Calculated properties

mercury(I) nitrite (P21/c) (under an applied pressure of 6 GPa) was studied in TASK, where its calculated E_g^dir equals 2.086 eV.
CdTiWO6 (P312) was studied in LDA, where its calculated E_g^dir equals 2.616 eV.
La2Pd2O5 (P42/m) (shear strain of +4.5% between the [001] and [110] directions) was studied in r2SCAN, where its calculated E_g^dir equals 1.599 eV.
Within LDA, ε-indium(II) selenide is found to have a calculated E_g^dir of 0.183 eV. Experimentally, it has a band gap of 1.31 eV (4 K, near-band-edge photoluminescence peak).
ZnGaSbTe (R3m) was studied in WC, where its calculated E_g^dir equals 0.425 eV.
Within WC, Y2O2S (P63/mmc) is found to have a calculated E_g^dir of 2.930 eV.
Within PBEsol, CsKPdCl4 (Pmmm) ((001) in-plane biaxial strain of +3%) is found to have a calculated E_g^dir of 1.685 eV.
AuAlSnS4 (I-4) (at the lattice parameters of AgAlSnS4) was studied in HSE06, where its calculated E_g^dir equals 2.161 eV.
SrIrO6I (P312) was studied in DD-RSH-CAM, where its calculated E_g^dir equals 4.279 eV.
Ti2Pt2S6TeSe (Cm) was studied in PBEsol (remark: doubtful: the gap is so narrow that the bands may be crossed or inverted), where its calculated E_g^dir equals 0.524 eV.
Ba2CaH6 (Fm-3m) was studied in DD-RSH-CAM, where its calculated E_g^dir equals 4.088 eV.
Within SCAN, LiTiPdTl (F-43m) (at the lattice parameters of LiTiPdAl) is found to have a calculated E_g^dir of 1.382 eV.